Calculated properties

[TM] orthorhombic Tl2BaSe4 (Cccm, #66) (remark: doubtful): electron effective mass = 0.35 m₀
[r2SCAN+SOC] monoclinic Cd2Pt4Y3Ca (C2, #5): electronic density of states near the Fermi level (within about 0.4 eV) = 0.521 states/eV per atom
[BEEF-vdW] Hf6NiGe2 (P-62m): volume = 19.2 Å³ per atom
[r2SCAN meta-GGA] cubic ordered Sc3Sn0.5Si0.5O (Fm-3m, #225): volume = 16.7 Å³ per atom
[HSEsol+SOC] rhombohedral SnPb4Se2Te3 (R3m, #160), (0001)-plane biaxial strain: -3%: strain energy = 11.64 meV/atom, ⟨σ∥⟩ (tension positive) = -2.462 GPa
[HSE06 hybrid DFT] trigonal Ga3NPSb (P3m1, #156) (remark: without LO-TO splitting): ω_max(Γ) = 588 cm⁻¹
[r2SCAN meta-GGA] triclinic AlInCu2OSe3 (P1, #1): lowest Γ-point phonon frequency excluding acoustic modes (imaginary reported as negative) = 47.41 cm⁻¹
[GGA-PBEsol] cubic V4WNb (F-43m, #216): electronic density of states near the Fermi level (within about 0.2 eV) = 0.516 states/eV per atom, Voigt–Reuss–Hill shear modulus = 83.43 GPa, Hill-averaged Young's modulus = 222.9 GPa, stiffness matrix element C11 = 334.4 GPa, stiffness matrix element C12 = 171.9 GPa, stiffness matrix element C44 = 84.92 GPa
[r2SCAN meta-GGA] trigonal Al2Hg2MgBa (P-3m1, #164): lowest Γ-point phonon frequency excluding acoustic modes (imaginary reported as negative) = 35.49 cm⁻¹
[r2SCAN meta-GGA] orthorhombic PtZnMoTa (Pmmm, #47): volume = 15.4 Å³ per atom
[PBEsol+D3(BJ)] triclinic AlPOTeSe2 (P1, #1) (remark: doubtful): electron effective mass = 0.81 m₀
[HISS] monoclinic ordered W0.5Mo0.5Se2 (Cm, #8): calculated min. direct gap = 1.891 eV [experiment: W0.5Mo0.5Se2 (alloy, P63/mmc): smallest direct gap = 1.56 eV (optical absorption at room temperature)]
[evGW0@r2SCAN] cubic BeCaGe (F-43m, #216): calculated min. direct gap = 2.150 eV
[HSE06 hybrid DFT] hexagonal CuLuSi (P63mc, #186), (0001)-plane biaxial strain: +2%: volume = 17.8 Å³ per atom [experiment: unstrained CuLuSi (P63/mmc): volume = 17.33 Å³/atom (diffraction)]
[TM] PbB2GeO6 (R-3): heat of formation = -2.02 eV atom⁻¹
[MACE-MPA-0 (machine-learned potential)] SrMgNiGa (R3m) (remark: without LO-TO splitting): ω_max(Γ) = 226 cm⁻¹
[GGA-PBEsol] orthorhombic argentous oxide (Cmcm, #63): highest phonon frequency at q = 0 for the cell used in the calculation = 490.4 cm⁻¹
[MACE-MPA-0 (machine-learned potential)] tetragonal IrSr2H5 (I4mm, #107): heat of formation = -0.64 eV atom⁻¹
[rVV10] Ge3S2Se4 (P-3m1): bulk modulus = 38 GPa
[HISS] NiTi (P21/m), +1% uniaxial strain along [100]: calculated energy gap = 0.00 eV [experiment: unstrained NiTi (martensite, P21/m): band gap = 0 eV (metallic, no gap)]
[r2SCAN+D3(BJ)] monoclinic ordered TiPtS1.5Se2.5 (Pm, #6), +1.5% strain applied along the [001] axis: strain energy = 0.320 meV/atom, uniaxial stress (+ tensile, − compressive) = 0.371 GPa
[GGA-PBEsol] Ta3Li2 (I4/mmm): lowest Γ-point phonon frequency excluding acoustic modes (imaginary reported as negative) = 91.21 cm⁻¹
[HSE06 hybrid DFT] gamma-titanium aluminide (remark: without LO-TO splitting): ω_max(Γ) = 298 cm⁻¹
[GGA-PBEsol] orthorhombic strontium peroxide (Cmcm, #63), (001)-plane biaxial strain: +1%: lowest Γ-point phonon frequency excluding acoustic modes (imaginary reported as negative) = 106.7 cm⁻¹, direction-averaged optical dielectric constant = 2.834, static refractive index n(0) averaged over directions = 1.684
[SG4] monoclinic YInSc2N4 (P2/m, #10): lowest Γ-point phonon frequency excluding acoustic modes (imaginary reported as negative) = 115.6 cm⁻¹
[PET-MAD-S 1.6 (machine-learned potential)] rhombohedral Au2Mo3Ti3 (R32, #155): volume = 15.9 Å³ per atom
[DFT-LDA] cubic Sc4As3Se (Pm-3m, #221): isotropic Poisson ratio (VRH) = 0.237, longitudinal wave velocity of the polycrystalline aggregate = 5.957 km s⁻¹, isotropic aggregate VS = 3.498 km s⁻¹, Debye temperature ΘD from the average sound velocity = 431.7 K
[HSE03] monoclinic GaNaRb2I4 (P2/m, #10): calculated min. direct gap = 3.713 eV
[PBEsol+D3] Cs2CdO2 (I4/mmm): calculated min. direct gap = 1.781 eV
[HSE06 hybrid DFT] trigonal ordered Sc0.5Ga0.25Al0.25N (P3m1, #156): calculated min. direct gap = 3.991 eV
[GGA-PBEsol] tetragonal HgZn2PbS4 (I-42m, #121) (remark: doubtful: the cell is unstable against strain in DFT): stiffness matrix element C11 = 69.84 GPa, stiffness matrix element C12 = 51.23 GPa, stiffness matrix element C13 = 54.81 GPa, stiffness matrix element C33 = 84.31 GPa, stiffness matrix element C44 = -6.45 GPa
[PET-OMAD-S (machine-learned potential)] hexagonal diamond Si (P63/mmc): average κL at room temperature = 91.87 W/(m·K), basal-plane (⊥ c) lattice thermal conductivity at room temperature = 95.27 W/(m·K), c-axis lattice thermal conductivity at room temperature = 85.09 W/(m·K), mean κ_lat of the monoisotopic crystal at room temperature = 96.16 W/(m·K) [experiment: Si (Fd-3m): thermal conductivity = 1.57 W/(cm K) (rounded guide value); Si (cubic, Fd-3m): thermal conductivity = 149 W/(m K) (single crystal); Si (diamond, Fd-3m): thermal conductivity = 1.5 W/(cm K)]